DFT results

Q: What does r2SCAN give for V6NiZn (Pm-3)?
A: The formation energy is -0.08 eV per atom.

Task: estimate the r2SCAN result for Pt2Si (P63/mmc).
Answer: formation energy -0.44 eV per atom
When Pt2Si (I4/mmm) is measured, the formation enthalpy is -190 kJ/mol (298.15 K, calorimetry).

Q: What does r2SCAN give for BeGa2O4 (R-3)?
A: The formation energy is -2.33 eV per atom.

Task: estimate the r2SCAN result for Sc3InO2 (Pmmn).
Answer: formation energy -2.30 eV per atom